Computed values

GW (G₀W₀@PBE) predicts that Li₂RhScO₄ (space group P3̄m1, trigonal) has a calculated smallest direct gap of 2.361 eV.
GW (G₀W₀@PBEsol) gives AgAlO₂ (space group P6₃/mmc, hexagonal) (+4.5% equibiaxial strain in (0001)) a calculated smallest direct gap of 4.177 eV.
HSE06 gives La₂GeSiO₇ (space group Cm, monoclinic) a calculated smallest direct gap of 6.070 eV.
PBE predicts that Zn₄S₃Te (space group Cm, monoclinic) (at 4 gigapascals) has a calculated smallest direct gap of 0.950 eV.
HSEsol gives orthorhombic FeSe₂ a calculated smallest direct gap of 1.971 eV.
HSE06@PBE predicts that Bi₂IBr (space group Cm, monoclinic) (+4.5% [100]/[010] shear strain) has a calculated smallest direct gap of 0.819 eV. Experimentally, BiBr0.5I0.5 (alloy, C2/m) has a band gap of 0.1 eV (77 K, laser ARPES on cleaved).
BLYP predicts that Al4P3As (space group R3m) has a calculated smallest direct gap of 2.306 eV.
PBE0 gives altaite (PbTe) (uniaxial strain ∥ [001]: +2.4%, transverse dimensions constant) a calculated smallest direct gap of 1.725 eV. Measurements on unstrained PbTe (rocksalt, Fm-3m) find a smallest direct gap of 0.32 eV (300 K, direct).
B3PW91 gives GaB₃As₃Sb (space group Pmm2, orthorhombic) a calculated smallest direct gap of 1.511 eV.
PBE predicts that SiC (space group Imm2, orthorhombic) has a calculated smallest direct gap of 1.617 eV. Measurements on SiC (cubic, F-43m) find a smallest direct gap of 6.0 eV (300 K).
rSCAN gives Hf₂ZrTiO₈ (space group Cm, monoclinic) (at 4 gigapascals) a calculated smallest direct gap of 3.651 eV.
HSEsol gives HfZrO₄ (space group P4̄m2, tetragonal) (using the HfGeO₄ cell parameters) a calculated smallest direct gap of 6.077 eV.
PBE+D3(BJ) predicts that beta-InSe (space group P63/mmc) (-0.8% biaxial strain in the (0001) plane) has a calculated smallest direct gap of 0.499 eV. Measurements on unstrained InSe (P63/mmc) find a band gap of 1.28 eV.
PBE predicts that orthorhombic ZnGeN₂ (space group Pna2₁, orthorhombic) has a calculated smallest direct gap of 1.915 eV. As measured, ZnGeN2 (Pna21) has a band gap of 3.4 eV (direct).
PBE0 gives In₂GaAl₂As₅ (space group R3m, rhombohedral) (-3% equibiaxial strain in (112̄0)) a calculated smallest direct gap of 1.649 eV.
PBE predicts that cubic BaSnO₃ (space group Pm3̄m, cubic) (at 4 gigapascals) (remark: doubtful) has a calculated smallest direct gap of 1.334 eV. In the lab, BaSnO3 (cubic perovskite, Pm-3m) at ambient pressure shows a smallest direct gap of 3.1 eV (single crystal, optical transmission).
r²SCAN gives rock-salt ZnO (space group Fm-3m) (-3% biaxial strain in the (110) plane) a calculated smallest direct gap of 2.454 eV. Measurements on unstrained ZnO (wurtzite, P63mc) find a band gap of 3.2 eV.
PBEsol gives Sc₂AlGaN₄ (space group Pmmm, orthorhombic) a calculated smallest direct gap of 0.708 eV.
PBE0 predicts that ZrPtSe₄ (space group P2/m, monoclinic) has a calculated smallest direct gap of 1.498 eV.
HSE06 predicts that zinc-blende GaAs (space group F-43m) has a calculated smallest direct gap of 1.031 eV. Measurements on it find a band gap of 1.4 eV (zincblende).
HSEsol gives Hf₃ZrO₈ (space group Amm2, orthorhombic) a calculated smallest direct gap of 6.023 eV.
PBEsol gives InAl₂BP₄ (space group R3m, rhombohedral) a calculated smallest direct gap of 0.338 eV.
rVV10 gives WMo₃S₈ (space group P6̄m2, hexagonal) (-0.8% equibiaxial strain in (0001)) a calculated smallest direct gap of 1.502 eV.
PBE gives InAlP2 (space group P-4m2) (+1.6% uniaxial strain along [001]) a calculated smallest direct gap of 1.697 eV. In experiments on Al0.5In0.5P (alloy, F-43m), the smallest direct gap is 2.69 eV (film, 5 K).